Calculated properties

BiSbTe2U2 [P-4m2] (SL with (m, n) = (1, 1)) was studied in TM, where its magnetic moment per atom equals 0.90 μB/atom.

the Pt-Mg compound PtMg3 [Pm-3m] was studied in RPA@r2SCAN, where its formation energy from the elements equals -0.47 eV atom⁻¹. In the lab, PtMg3 (P63cm) shows a formation enthalpy of -215.6 kJ/mol (powder, 298 K, solution calorimetry).

the La-Sc-Pd-Ga compound LaScPd2Ga2 [P-3m1] was studied in PBEsol, where its V/N equals 19.4 Å3/atom.

Within PBEsol, the W-Rh-Ag compound W2RhAg [P4/mmm] is found to have a calculated band-gap energy of 0.00 eV.

Hf2Sn [I4/mcm] was studied in LAK, where its optical reflectance for 589 nm light equals 44.52 %, its refractive index at 589 nm equals 3.433, its extinction coefficient at 589 nm equals 2.258, its refractive index at 193 nm equals 2.584 and its extinction coefficient at 193 nm equals 2.405.

Hf2CoSb [P21/m] was studied in r2SCAN, where its density of states within about 0.4 eV of the Fermi energy equals 0.587 states/eV per atom.

Within HSE12s, the V-Mo-Ni compound VMoNi4 [Pmmm] (SL with (m, n) = (1, 1)) is found to have a V/N of 11.3 Å3/atom.

Within HSEsol, a two-dimensional (2D) nanosheet of silicon phosphide (SiP) (bilayer, 180° twist, P above a hollow site) is found to have an electron affinity (EA) of 4.42 eV.

Within SevenNet-l3i5 (machine-learned potential), AgAuBa2F2O4Sr2 [Cm] (SL with (m, n) = (2, 2)) is found to have a highest Γ-point phonon frequency of the simulation cell of 521.8 cm^-1.

BaLiCuO2 [Imma] (1 + 1 superlattice) was studied in MACE-MPA-0 (machine-learned potential), where its bulk elastic modulus equals 63 GPa.

Cd2ZnHgS4 [Pm] (1 + 1 superlattice) was studied in PBEsol, where its formation energy from the elements equals -0.54 eV atom⁻¹.

Within r2SCAN, Br4Cl2KNaNb [Cm] (SL with (m, n) = (1, 1)) is found to have a calculated band-gap energy of 0.00 eV.

Within r2SCAN, AgAuMg4NiRh [R-3m] (SL with (m, n) = (2, 2)) is found to have a density ρ of 7.371 g/cm³, an average distance from each atom to its closest neighbor of 2.677 Å, an a-axis length of 4.463 Å, a cell length c of 44.17 Å, a mean bond length at the Au site for 14-fold coordination of 2.957 Å and a mean bond length at the Ni site for 14-fold coordination of 2.893 Å.

the Ti-Cu-Al compound TiCu2Al [P4/mmm] was studied in HLE17, where its magnetic moment per atom equals 0.36 μB/atom.

ordered Hf0.5Zr0.5GeSe4 [I-4] was studied in r2SCAN, where its V/N equals 22.9 Å3/atom.

Within revTPSS, ordered K0.5Na0.5YbSe2 [P-6m2] (SL with (m, n) = (1, 1)) is found to have a directionally averaged hole effective mass (harmonic mean) of 0.473 m₀.

the hafnium tantalum tungsten silicide Hf2TaWSi2 [Pmn21] (SL with (m, n) = (2, 2)) was studied in AM05, where its formation energy from the elements equals -0.76 eV atom⁻¹.

ordered SrNiCuSi0.5Ge0.5 [P3m1] (SL with (m, n) = (1, 1)) was studied in PET-OMat-S (machine-learned potential), where its V/N equals 19.6 Å3/atom.

the Zr-Sc-Al compound ZrScAl [P3m1] (SL with (m, n) = (2, 2)) was studied in MACE-MPA-0 (machine-learned potential), where its bulk elastic modulus equals 81 GPa.

PbSSeSn [Cm] was studied in r2SCAN+rVV10, where its V/N equals 26.7 Å3/atom.

the titanium silicide Ti2Si [I4/mcm] was studied in PBEsol, where its density of states within about 0.4 eV of the Fermi energy equals 0.667 states/eV per atom.

the Nb-Co-Rh compound Nb6CoRh [Pm-3] (SL with (m, n) = (1, 1)) was studied in r2SCAN+rVV10, where its V/N equals 16.5 Å3/atom.

the Sr-Co-Pd-Ga compound SrCoPdGa [Pmm2] (SL with (m, n) = (1, 1)) was studied in MACE-MPA-0 (machine-learned potential), where its formation energy from the elements equals -0.36 eV atom⁻¹.

Within r2SCAN, ordered Ru2Si0.5Ge0.5 [P21/c] (SL with (m, n) = (2, 2)) is found to have a V/N of 13.4 Å3/atom.